According to PET-OMat-S (machine-learned potential), Te (P3₁21, No. 152) (+1% uniaxial strain along [0001]) (remark: without LO-TO splitting) has a highest optical phonon frequency at Γ of 134 cm^-1. Experimentally, unstrained Te (P3221) has a highest zone-centre phonon of 141 cm⁻¹ (Raman at room temperature).

According to DFT-LDA, BiFeB2O6 (R-3) (remark: not the ground state) has a total magnetic moment per atom of 0.50 μB per atom.

At the MS1 level, Ti6Ga2O (Fm-3m) (remark: doubtful: the gap is so narrow that the bands may be crossed or inverted) shows a computed lowest direct bandgap of 0.172 eV.

At the PET-OMat-S (machine-learned potential) level, Mg2Cd2HgTe5 (R3m) (remark: without LO-TO splitting) shows a highest optical phonon frequency at Γ of 261 cm^-1.

According to HISS, In1 N2 Sc1 (Cm, No. 8) has a cell volume per atom of 14.6 Å3/atom.

At the r2SCAN meta-GGA level, Cu2 In2 S2 Se3 Zn1 (Cm, No. 8) shows a cell volume per atom of 22.8 Å3/atom.

According to PET-OMat-S (machine-learned potential), Be1 Zn2 (I4/mmm, No. 139) has a formation enthalpy of 0.14 eV/atom.

According to GGA-PBEsol, Cu1 In1 O1 S1 (C2/m, No. 12) (remark: doubtful) has a relative permittivity εr (electronic contribution, averaged over directions) of 6.925 and a polarization-averaged long-wavelength refractive index of 2.632.

According to r2SCAN meta-GGA, Au2 Be1 S4 Si1 (I4̄, No. 82) has a cell volume per atom of 18.8 Å3/atom.

At the GGA-PBEsol level, Cs1 P2 V1 (Fd3̄m, No. 227) shows a computed band gap of 0.00 eV.

According to r2SCAN meta-GGA, Ga3 Sn1 (Pm3̄m, No. 221) has a direction-averaged ωp of 11.71 eV and a directionally averaged resistivity–mean free path product of 5.859 10⁻¹⁶ Ω m².

According to SCAN+rVV10, Bi4 O4 Se3 (Amm2, No. 38) has a computed band gap of 0.74 eV.